Calculated properties

LDA gives scandium mononitride (P6$_3$mc) (in the unit cell of InN) a shear modulus (Hill average) of 53.43 GPa, a Young's modulus (Hill average) of 137.5 GPa, an elastic constant C11 of 192.9 GPa, an elastic constant C12 of 84.38 GPa and an elastic constant C13 of 73.73 GPa.

RPBE predicts that Ta3VC4 (C2/m) (R-3m order) has a computed band gap of 0.00 eV.

PBEsol predicts that IrCuPt (F-43m) has a volume of 15.1 Å³ per atom.

AM05 gives CuPt-ordered GaP$_{0.5}$As$_{0.5}$ (R3m) (ε$_{biax}$ = +2% in the (0001) plane) an energy relative to the unstrained cell of 9.206 meV/atom and a mean in-plane stress, positive in tension of 3.151 GPa.

r²SCAN+rVV10 gives Nb$_5$Te$_4$ (I4/m) (in the unit cell of Nb$_5$Se$_4$) a density of states within about 0.2 eV of the Fermi level of 0.528 states/eV per atom.

PBEsol predicts that Hg$_6$CdCaS$_8$ (P-42m) has a volume of 25.5 Å³ per atom.

MACE-MPA-0 (machine-learned potential) gives Cs2SnI6 (Fm-3m) a shear modulus (Hill average) of 3.32 GPa, a Young's modulus (Hill average) of 8.88 GPa, an elastic constant C11 of 11.89 GPa, an elastic constant C12 of 7.68 GPa, an elastic constant C44 of 4.51 GPa and a Poisson's ratio (Hill average) of 0.337.

PBEsol gives CuPtNiGa (F-43m) a computed band gap of 0.00 eV.

GFN1-xTB (tight binding) predicts that SnSi$_4$C$_3$Ge$_2$ (I-4m2) has a computed band gap of 0.00 eV.

SevenNet-0 (machine-learned potential) gives Al$_5$P$_2$As$_2$Sb (R3m) an elastic constant C44 of 26.85 GPa, a Poisson's ratio (Hill average) of 0.306, a Vickers hardness (empirical estimate) of 4.741 GPa, a longitudinal speed of sound in a polycrystal of 5.816 km/s, a transverse speed of sound in a polycrystal of 3.073 km/s and an elastic Debye temperature of 357.6 K.

PBE predicts that SbAlN2 (Pmc21) has a computed smallest direct gap of 1.276 eV.

PBE gives Ti$_2$HfSiO$_8$ (Pmm2) a mean electron mass of 0.80 electron masses.

MACE-MPA-0 (machine-learned potential) gives CuMgO2 (R-3m) an energy of formation of -1.62 eV per atom.

LAK gives Ir$_2$FeMoB$_2$ (Pmn2$_1$) (ε$_{biax}$ = +2% in the (010) plane) a density of states within about 0.4 eV of the Fermi level of 0.464 states/eV per atom, a spin polarisation near the Fermi level of -11.84 % and a largest spin moment on one atom of 3.066 μB.

PBE predicts that HfPbSc$_2$O$_6$ (Pmn2$_1$) has a hole mass (harmonic mean over directions) of 1.892 m_e.

PBE predicts that InCuNi (P3m1) has a computed band gap of 0.00 eV.

MACE-MPA-0 (machine-learned potential) gives Mg2LaSbO6 (R-3) a shear modulus (Hill average) of 74.21 GPa, a Young's modulus (Hill average) of 187.8 GPa, an elastic constant C11 of 251.6 GPa, an elastic constant C12 of 97.96 GPa, an elastic constant C13 of 70.31 GPa and an elastic constant C33 of 225.3 GPa.

r2SCAN gives wurtzite aluminum arsenide (P6$_3$mc) a lowest optical phonon at the zone centre (negative if imaginary) of 76.69 cm⁻¹.

PBEsol predicts that ZnLa$_4$As$_4$O (P-43m) has a lattice constant a of 6.253 Å, a density of 6.361 g/cm³, a mean distance to the nearest neighbour of 2.419 Å, a shortest distance from La to its first shell of neighbours of 2.384 Å and a longest distance from La to its first shell of neighbours of 2.384 Å.

SevenNet-0 (machine-learned potential) gives wilkmanite (trinickel tetraselenide) (C2/m) (ε$_{biax}$ = +4.5% in the (010) plane) a volume of 17.4 Å³ per atom. As measured, unstrained Ni3Se4 (C2/m) has a volume of 16.79 Å³/atom (diffraction).

WC predicts that AuPd$_2$ (Cmcm) (at 8 GPa) has a density of states within about 0.2 eV of the Fermi level of 1.197 states/eV per atom.

r2SCAN gives NbTaSe$_5$ (P1) an energy of formation of -0.61 eV per atom.

PBE gives AlRu$_2$W (Fm-3m) (in the unit cell of NbRu$_2$Al) a density of states within about 0.2 eV of the Fermi level of 1.065 states/eV per atom, a mean Fermi velocity of 2.378 10⁵ m/s, a Drude plasma energy (mean over directions) of 3.842 eV and a resistivity times mean free path, ρλ (mean over directions) of 9.526 10⁻¹⁶ Ω m².

PBE+D3(BJ) gives MoWNbS$_6$ (Cm) a density of states within about 0.2 eV of the Fermi level of 0.337 states/eV per atom.

PET-OMAD-S (machine-learned potential) gives Pb2TiNbSe6 (P-3m1) a lowest optical phonon at the zone centre (negative if imaginary) of -88.50 cm⁻¹.

PBEsol gives tetragonal tungsten disilicide (I4/mmm) (ε_[110] = +2.4%, uniaxial) a volume of 13.6 Å³ per atom. When unstrained WSi2 (I4/mmm) is measured, the volume is 13.48 Å³/atom (diffraction).

PBEsol predicts that an atomically thin sheet of GaAlTl$_2$Se$_2$Te$_2$ (remark: doubtful) has an ionization potential of 5.51 eV.

GLLB-SC gives AlGa$_2$N$_3$ (Cmc2$_1$) (ε$_{biax}$ = -0.8% in the (001) plane) a hole mass (harmonic mean over directions) of 0.571 m_e.

PET-OMat-S (machine-learned potential) predicts that PdPt$_3$Co$_2$Si$_3$ (Amm2) has a lowest optical phonon at the zone centre (negative if imaginary) of 33.02 cm⁻¹.

PBEsol gives ordered Sn$_{0.25}$Si$_{0.75}$ (P-3m1) (ε$_{biax}$ = -1.5% in the (10-10) plane) a lowest optical phonon at the zone centre (negative if imaginary) of 44.45 cm⁻¹.

PBEsol predicts that LiFeP (P4/nmm) (-3% uniaxial strain along [001]) has a density of states within about 0.2 eV of the Fermi level of 0.512 states/eV per atom, an energy relative to the unstrained cell of 4.238 meV/atom and a uniaxial stress, positive in tension of -3.443 GPa.

PET-OMat-S (machine-learned potential) predicts that AlIn$_5$Sb$_6$ (Cm) has a shear modulus (Hill average) of 17.72 GPa, a Young's modulus (Hill average) of 46.42 GPa, a Poisson's ratio (Hill average) of 0.310, a Vickers hardness (empirical estimate) of 2.676 GPa, a longitudinal speed of sound in a polycrystal of 3.517 km/s and a transverse speed of sound in a polycrystal of 1.846 km/s.